Within r²SCAN, orthorhombic Hf3CN2 (Immm) is found to have a lowest optical phonon frequency at Γ (imaginary shown as negative) of 132.9 1/cm. cubic AgSr4 (Pm-3m) was studied in vdW-DF2 (remark: doubtful), where its density of states within about 0.2 eV of the Fermi energy equals 0.822 states/eV per atom. Within HSE12s, CuSn2GaO4 (C2/m) (remark: without LO-TO splitting) is found to have a highest phonon wavenumber at q = 0 (without LO–TO splitting) of 670 1/cm. monoclinic SbGaSe2Te (Cm) was studied in rVV10 (remark: without LO-TO splitting), where its highest phonon wavenumber at q = 0 (without LO–TO splitting) equals 192 1/cm. rhombohedral VHf2C2 (R-3m) was studied in HSE06, where its cell volume per atom equals 13.2 A^3/atom. Within r²SCAN, monoclinic HgK2Br2Cl2 (C2/m) is found to have a crystal density of 3.811 g cm⁻³, a mean NN distance of 2.847 Å, a cell parameter a of 14.96 Å, a length of lattice vector b of 4.297 Å, a lattice parameter c of 8.028 Å and an angle between the a and c axes of the conventional cell of 120.6 degrees. Within r2SCAN+SOC, trigonal Mg5BaP4 (P-3m1) is found to have a m_e* of 0.45 m_0. Within r²SCAN, trigonal SnCd2S2Se (P3m1) is found to have a bulk modulus K of 70 GPa. Within rVV10, rhombohedral SnZrHfS6 (R3) (remark: doubtful: the gap is so narrow that the bands may be inverted) is found to have a hole conductivity effective mass (directional harmonic mean) of 0.677 m_0. Within r2SCAN+SOC, orthorhombic Sn2InAgBa (Imm2) is found to have a cell volume per atom of 28.7 A^3/atom. tetragonal CuTaHf (P4/nmm) was studied in r²SCAN, where its lowest optical phonon frequency at Γ (imaginary shown as negative) equals 68.93 1/cm. Within SG4, TaCu2Al (P4/mmm) is found to have a cell volume per atom of 13.9 A^3/atom. orthorhombic TiZr3N2 (Amm2) was studied in r²SCAN, where its cell parameter a equals 3.237 Å, its length of lattice vector b equals 7.665 Å, its lattice parameter c equals 7.333 Å, its crystal density equals 6.381 g cm⁻³ and its mean NN distance equals 2.183 Å. Within HSE12s+SOC, trigonal Cd2Rh3Sb (P-3m1) is found to have a calculated band-gap energy of 0.00 eV. Within WC, tetragonal Cu5Ag (P4/mmm) (under uniaxial strain of -0.75% in the [110] direction) is found to have a density of states within about 0.2 eV of the Fermi energy of 0.293 states/eV per atom. Within HSE06, L11 CuPt (R-3m) (remark: without LO-TO splitting) is found to have a highest phonon wavenumber at q = 0 (without LO–TO splitting) of 225 1/cm. orthorhombic scandium niobate (Cmc21) was studied in DD-r2SCANH, where its calculated band-gap energy equals 5.28 eV. Measurements on ScNbO4 (monoclinic wolframite-type, P2/c) find a band gap of 4.8 eV (powder, UV-vis diffuse reflectance). tetragonal AuPd3 (I4/mmm) (biaxially strained by -2.25% in the (100) plane) was studied in HSE12, where its lowest optical phonon frequency at Γ (imaginary shown as negative) equals 112.2 1/cm. Rb2InBiBr4Cl2 (P1) was studied in r²SCAN, where its heat of formation equals -1.48 eV per atom. Within PET-OMAD-S (machine-learned potential), MgHg2S3 (Immm) is found to have a bulk modulus K of 72 GPa. orthorhombic Al5Cu (Pmmm) (lattice fixed to that of AgAl5) was studied in LDA, where its density of states within about 0.2 eV of the Fermi energy equals 0.355 states/eV per atom. α-calcium fluoride (under uniaxial strain of +1.5% in the [110] direction) was studied in r²SCAN, where its lowest optical phonon frequency at Γ (imaginary shown as negative) equals 247.2 1/cm. trigonal GaInTe2 (P3m1) was studied in r2SCAN+rVV10, where its cell parameter a equals 4.184 Å, its lattice parameter c equals 17.39 Å, its crystal density equals 5.538 g cm⁻³ and its mean NN distance equals 2.683 Å. Within GGA-PBEsol, Mg2Y (P6/mmm) is found to have an electrical resistivity at 300 K of 20.0 μΩ·cm. FrInO2 (I-42d) (+2% uniaxial strain along [100], other dimensions held) was studied in DD-r2SCANH, where its calculated lowest direct bandgap equals 4.194 eV. Within PET-OMAD-S (machine-learned potential), Ti2Pt2GePb (R3m) is found to have a bulk modulus K of 144 GPa. Within GGA-PBEsol, Ga4AlAs3Sb2 (R3m) (+2.4% biaxial strain in the (10-10) plane) is found to have a cell volume per atom of 25.8 A^3/atom. LuMgPO (R-3m) was studied in r²SCAN, where its crystal density equals 6.032 g cm⁻³, its mean NN distance equals 2.294 Å, its cell parameter a equals 3.960 Å, its lattice parameter c equals 29.94 Å and its average nearest-neighbor distance at the 7-coordinate Mg site equals 2.699 Å. Mg3Rh2Au (Cmmm) was studied in LDA, where its calculated band-gap energy equals 0.00 eV. Nb6RhAu (Pm-3) was studied in r²SCAN, where its crystal density equals 10.23 g cm⁻³, its mean NN distance equals 2.631 Å, its cell parameter a equals 5.181 Å and its average nearest-neighbor distance at the 12-coordinate Rh site equals 2.886 Å. Within HSE12s, rhombohedral CdHgSe2 (R3m) is found to have a cell volume per atom of 29.1 A^3/atom. Within r2SCAN+D4, Li2TlAsO4 (I-42m) is found to have a cell volume per atom of 13.2 A^3/atom.